DFT results

CdZnTe2 in I-42d was studied in LDA, where its computed band gap equals 0.98 eV.

Within HISS, orthorhombic aluminum tetraoxycarbide (Al4CO4) in Cmc21, no. 36 is found to have a computed band gap of 5.87 eV.

cubic ScNi4Sb in F-43m, no. 216 was studied in r²SCAN, where its computed band gap equals 0.00 eV.

MgScIrCu in F-43m was studied in mBEEF, where its computed band gap equals 0.00 eV.

Mg2Pb3S3Se2 in R-3m (+2% biaxial strain in the (10-10) plane) was studied in LDA, where its computed band gap equals 0.32 eV.

Within HSE06, tetragonal YAgOSe in P4/nmm, no. 129 is found to have a computed band gap of 2.02 eV.

Within PBEsol+D3(BJ), rhombohedral strontium disilicide (SrSi2) in R-3m, no. 166 is found to have a computed band gap of 0.00 eV. Experimentally, SrSi2 (P4132) has a band gap of 0.04 eV (infrared optical conductivity).

rhombohedral Li4CaAs2 in R-3m, no. 166 was studied in optB88-vdW, where its computed band gap equals 1.06 eV.